First-principles data

Crystal, Space group, System, experiment, Method, Remark, Calculated bandgap energy [eV]
cyclododecasulfur (elemental sulfur), -, pressurized to 4.5 GPa, "S (native sulfur, Fddd) at ambient pressure: band gap = 2.6 eV (approximate)", HSE06+D3(BJ), -, 2.49
GaAu2Ge2, "Cmc2_1, No. 36", -, -, HSEsol, -, 0.00
TiCo5, Cm, +0.75% biaxial strain in the (010) plane, -, r²SCAN, doubtful, 0.00
CoHf4Zr, "P4/mmm, No. 123", -, -, HSE12, -, 0.00
In4GeSb2Te, I-42m, -, -, B1WC, "doubtful: the run may have ended in a false, metastable or unconverged electronic or spin state", 0.00
Pt9Pd3Sc2Mg2, "I4/mmm, No. 139", -, -, HSE06, -, 0.00
In2B2PSb3, R3m, -, -, PBEsol, -, 0.00
MoAgPt, Cmmm, -, -, HSE06, -, 0.00
fcc elemental rhodium, -, uniaxial strain ε = +2% along [110], "unstrained Rh (Fm-3m): band gap = 0 eV (a metal, no gap)", PBEsol+DMFT, -, 0.00
ScNaS2, "P6_3/mmc, No. 194", -, -, HSE06, -, 2.67
Bi8Te3, "R-3m, No. 166", uniaxial strain ε = -3% along [0001], -, rev-vdW-DF2, -, 0.00
Cd3Mg2S3Se2, "R3m, No. 160", -, -, HSE06, -, 1.95